Simulation summary

Task: estimate the DFT (r2SCAN) result for Sr₂LaRhO₆ (P2₁/c, No. 14).
Answer: density of states at the Fermi level 0.34 per eV per atom

In the lab, AgCrSe2 (R3m) shows a Curie-Weiss temperature of 75 K (from the magnetic susceptibility, on a single crystal).
Q: What does DFT (r2SCAN) give for silver chromium diselenide (P6₃/mmc, No. 194)?
A: The TN is 121 K, the mean-field transition temperature TMF is 208 K, the Curie–Weiss temperature is 179 K, the bandwidth of the spin-wave dispersion is 56 meV and the max. magnon speed is 2.9 km/s.

Q: What does r2SCAN+rVV10 give for C₂₄H₂₈N₄O₄ (P-1, No. 2)?
A: The energy above the convex hull is 297 meV/atom, the cohesion energy is 4.74 eV/atom and the ρ_calc is 1.42 g/cm³.

Task: estimate the r2SCAN+rVV10 result for C6H6N4NiS2 (P212121).
Answer: saturation magnetisation μ_0M_s 0.10 T

Task: estimate the DFT (r2SCAN) result for LaAgOSe (P4/nmm).
Answer: first-order pressure coefficient of the electronic gap 32.1 meV/GPa, calculated hydrostatic deformation potential of the gap (dE_g/dlnV) -2.30 eV, calculated dE_g^dir/d ln V -2.30 eV and B 71.5 GPa

Q: What does DFT (r2SCAN) give for Pd₃Pt₄Sn (Pmma, No. 51)?
A: The Sn 5p PDOS per atom integrated over occupied states is 2.6 and the occupied Sn 5p band center relative to the Fermi level is -4.75 eV.

Q: What does r2SCAN+rVV10 give for C₁₄H₁₃IN₂O₅ (Cc, No. 9)?
A: The C 2p PDOS per atom integrated over occupied states is 2.6, the occupied C 2p band center relative to the valence band maximum is -5.23 eV, the H 1s PDOS per atom integrated over occupied states is 0.7, the occupied H 1s band center relative to the valence band maximum is -5.45 eV, the O 2p PDOS per atom integrated over occupied states is 4.3 and the occupied O 2p band center relative to the valence band maximum is -4.15 eV.

Q: What does DFT (r2SCAN) give for Ba₄Sr₃Ag (P4/mmm, No. 123)?
A: The ρ_calc is 3.53 g/cm³.

Q: What does hybrid DFT (HSE06) give for CsZnSbTe3 (Cmcm)?
A: The calculated Eg^dir is 0.45 eV, the bandgap calculated with spin–orbit coupling (SOC) is 0.11 eV and the calculated lowest direct energy gap with spin–orbit effects is 0.40 eV.

Q: What does DFT (r2SCAN) give for Mg₂Ni₃Ga (R-3m, No. 166)?
A: The energy width ΔE of the hyperbolic window is 0.00 eV and the mean interband ε″ (800–2500 nm) is 58.

Q: What does DFT (r2SCAN) give for CuAgZnGa (F-43m, No. 216)?
A: The real permittivity ε′ at 633 nm is -14 and the imaginary part of the relative permittivity at 633 nm is 27.

Task: estimate the DFT (r2SCAN) result for Y3Ga8Al3 (Immm).
Answer: Fermi-level DOS projected onto Y 4d orbitals (per eV per Y atom) 0.34, Fermi-level DOS projected onto Ga 4s orbitals (per eV per Ga atom) 0.065, Fermi-level DOS projected onto Ga 4p orbitals (per eV per Ga atom) 0.14 and Fermi-level DOS projected onto Al 3p orbitals (per eV per Al atom) 0.13

Q: What does r2SCAN+U+rVV10 give for NaTiSnCl6 (C2/c)?
A: The electron effective mass at 12° from the normal to the bc plane is 6.3 m0, the effective mass of electrons at an angle of 12° to the crystallographic c axis is 23 m0 and the me* along b is 42 m0.

Task: estimate the DFT (r2SCAN) result for Y2ZrPd5Al2 (P4/mbm).
Answer: Y 4d PDOS per atom integrated over occupied states 1.9, occupied Y 4d band center relative to the Fermi level -2.59 eV, Zr 4d PDOS per atom integrated over occupied states 2.8, occupied Zr 4d band center relative to the Fermi level -2.46 eV, Pd 4d PDOS per atom integrated over occupied states 9.3 and occupied Pd 4d band center relative to the Fermi level -3.62 eV

Q: What does GW (G0W0@r2SCAN) give for Ag2Ga2TeSe3 (C2)?
A: The Z factor at the valence band edge is 0.76 and the Z_CBM is 0.79.

Task: estimate the DFT (r2SCAN) result for CeRuGe₃ (Pm-3n, No. 223).
Answer: V/N 18 A^3/atom